When Bi2Ba3TeO9 (P-3c1, no. 165) is calculated with vdW-DF2, the lattice parameter a is 6.374 angstrom and the unit cell dimension c is 15.240 angstrom. In the lab, Bi2Ba3TeO9 (P-3c1) shows a = 6.183, c = 14.864 Å (diffraction).
When penroseite (NiSe2) is calculated with HSEsol, the lattice parameter a is 5.993 angstrom. As measured, NiSe2 (Pa-3) has a = 5.96 Å (pyrite).
We ran LDA on antifluorite K2Se (Fm-3m, no. 225) and found that its lattice parameter a is 7.454 angstrom. Experiment gives K2Se (Fm-3m) a = 7.695 Å (CaF2 type).
We ran PBEsol on BiO(IO3) (Pca21) and found that its lattice parameter a is 5.598 angstrom, its unit-cell parameter b is 11.023 angstrom and its unit cell dimension c is 5.686 angstrom. When it is measured, a = 5.658, b = 11.039, c = 5.748 Å (296 K, diffraction, on the paper's own axes).
We ran r2SCAN on TiAg2Cs2S4 (P4_2/mcm, no. 132) and found that its lattice parameter a is 6.069 angstrom and its unit cell dimension c is 13.835 angstrom. Experimentally, TiAg2Cs2S4 (P42/mcm) has a = 6.024, c = 13.566 Å (153 K, X-ray diffraction).
When RbCu2VS4 (Ama2) is calculated with HSEsol, the lattice parameter a is 7.361 angstrom, the unit-cell parameter b is 18.174 angstrom and the unit cell dimension c is 5.364 angstrom. In the lab, it shows a = 7.382, b = 18.187, c = 5.413 Å (293 K, diffraction, on the paper's own axes).
We ran r2SCANh on Au2LaGe2 (I4/mmm, no. 139) and found that its lattice parameter a is 4.502 angstrom and its unit cell dimension c is 10.317 angstrom. In the lab, it shows a = 4.422, c = 10.45 Å (ThCr2Si2-type tetragonal, 300 K, powder XRD).
We ran HSE06 on rutile PbO2 and found that its lattice parameter a is 4.971 angstrom and its unit cell dimension c is 3.346 angstrom. As measured, PbO2 (P42/mnm) has a = 4.97, c = 3.4 Å (tetragonal).
When Co2B (I4/mcm, no. 140) is calculated with HSE06, the lattice parameter a is 5.135 angstrom and the unit cell dimension c is 4.145 angstrom. In the lab, it shows a = 4.997, c = 4.213 Å (tetragonal I4/mcm, 0 K).
We ran vdW-DF-cx on orthorhombic perovskite PbSrO3 and found that its lattice parameter a is 6.042 angstrom, its unit-cell parameter b is 8.362 angstrom and its unit cell dimension c is 5.879 angstrom. As measured, it has a = 5.955 Å (298 K, powder XRD, on the paper's own axes).
When gillespite I (FeBaSi4O10) is calculated with BEEF-vdW, the lattice parameter a is 7.603 angstrom and the unit cell dimension c is 16.488 angstrom. Measurements on FeBaSi4O10 (P4/ncc) find a = 7.495, c = 16.05 Å (gillespite, X-ray diffraction).
When WNiO4 (P2/c, no. 13) is calculated with RPBE, the lattice parameter a is 4.679 angstrom, the unit-cell parameter b is 5.784 angstrom, the unit cell dimension c is 4.989 angstrom and the unit-cell angle β is 90.20 °. When WNiO4 (P2/c) is measured, a = 4.599, b = 5.664 Å (monoclinic wolframite, 300 K, powder XRD, on the paper's own axes).
We ran r2SCAN+rVV10 on bixbyite Sc2O3 and found that its lattice parameter a is 9.814 angstrom. Experiment gives it a = 9.847 Å (bixbyite).
When CsCl-type RuHf is calculated with rVV10, the lattice parameter a is 3.266 angstrom. Experimentally, it has a = 3.225 Å (diffraction).
We ran r2SCAN+rVV10 on C14 YOs2 (P63/mmc) and found that its lattice parameter a is 5.257 angstrom and its unit cell dimension c is 8.883 angstrom. Experiment gives it a = 5.307, c = 8.79 Å (hexagonal Laves C14, MgZn2-type, 300 K, powder XRD).
When BaPdI4O12 (P1, no. 1) is calculated with r2SCAN+D4, the lattice parameter a is 5.732 angstrom, the unit-cell parameter b is 7.304 angstrom, the unit cell dimension c is 8.046 angstrom, the interaxial angle alpha is 105.48 °, the unit-cell angle β is 93.86 ° and the angle between the a and b axes is 112.56 °.
We ran PBE0 on W5B21 (P63/m) and found that its lattice parameter a is 8.946 angstrom and its unit cell dimension c is 6.323 angstrom.
When B2 CsI is calculated with r2SCAN+D3, the lattice parameter a is 4.564 angstrom. Experimentally, CsI (Pm-3m) has a = 4.58 Å (CsCl type, X-ray diffraction).
We ran BLYP on OsAl2 (I4/mmm) and found that its lattice parameter a is 3.227 angstrom and its unit cell dimension c is 8.362 angstrom. When it is measured, a = 3.162, c = 8.302 Å (MoSi2 type).
When hcp Mg is calculated with vdW-DF-cx, the lattice parameter a is 3.186 angstrom and the unit cell dimension c is 5.228 angstrom. Experiment gives Mg (P63/mmc) a = 3.2 Å (hcp).
When Fe2VSn (Fm-3m) is calculated with AM05, the lattice parameter a is 5.915 angstrom. Measurements on it find a = 5.959 Å (diffraction).
When melilite-type ZnCa2Si2O7 is calculated with PBE0, the lattice parameter a is 7.831 angstrom and the unit cell dimension c is 5.009 angstrom. As measured, ZnCa2Si2O7 (P-421m) has a = 7.85, c = 5 Å (hardystonite, X-ray diffraction).
We ran HSE06 on LiAlSi2O6 (C2/c) and found that its lattice parameter a is 9.515 angstrom, its unit-cell parameter b is 8.385 angstrom, its unit cell dimension c is 5.223 angstrom and its unit-cell angle β is 110.54 °. In experiments on it, a = 5.22, b = 8.395, c = 9.099 Å (monoclinic pyroxene (alpha-spodumene), single crystal, 294 K, I2/a setting, single-crystal X-ray diffraction, on the paper's own axes).
When post-perovskite IrCaO3 is calculated with rVV10, the lattice parameter a is 3.220 angstrom, the unit-cell parameter b is 9.884 angstrom and the unit cell dimension c is 7.370 angstrom. When it is measured, a = 3.147, b = 9.869, c = 7.302 Å (298 K, diffraction, on the paper's own axes).
When NiO (Fm-3m, no. 225) is calculated with HSEsol, the lattice parameter a is 4.128 angstrom. In the lab, it shows a = 4.177 Å (fcc).
We ran BLYP on Ag2NbS8P2 (Pnma, no. 62) and found that its lattice parameter a is 12.924 angstrom, its unit-cell parameter b is 27.532 angstrom and its unit cell dimension c is 7.116 angstrom. Experimentally, it has a = 12.219, b = 26.372, c = 6.752 Å (diffraction, on the paper's own axes).
We ran r2SCAN+D3 on cubic NbC and found that its lattice parameter a is 4.466 angstrom. Experiment gives it a = 4.471 Å (NaCl type, powder, 301 K, X-ray diffraction).
When CsInTe2 (C2/c) is calculated with r2SCAN, the lattice parameter a is 12.553 angstrom, the unit-cell parameter b is 12.553 angstrom, the unit cell dimension c is 18.327 angstrom and the unit-cell angle β is 99.85 °.
When Mn2BaP2 (I4/mmm, no. 139) is calculated with PBE0, the lattice parameter a is 4.097 angstrom and the unit cell dimension c is 13.190 angstrom. As measured, Mn2BaP2 (I4/mmm) has a = 4.038, c = 13.065 Å (ThCr2Si2-type tetragonal, 300 K, powder XRD).
When rock-salt CaSe (Fm-3m) is calculated with HSE06, the lattice parameter a is 5.946 angstrom. Experiment gives it a = 5.927 Å.
We ran AM05 on GaAs and found that its lattice parameter a is 5.669 angstrom. In the lab, it shows a = 5.653 Å (zincblende, 300 K).
When kagome-staircase V2Ni3O8 is calculated with HSE06, the lattice parameter a is 5.928 angstrom, the unit-cell parameter b is 11.383 angstrom and the unit cell dimension c is 8.232 angstrom. Experimentally, it has a = 5.927, b = 11.377, c = 8.233 Å (orthorhombic Kagome-staircase, 300 K, Cmca setting, powder XRD, on the paper's own axes).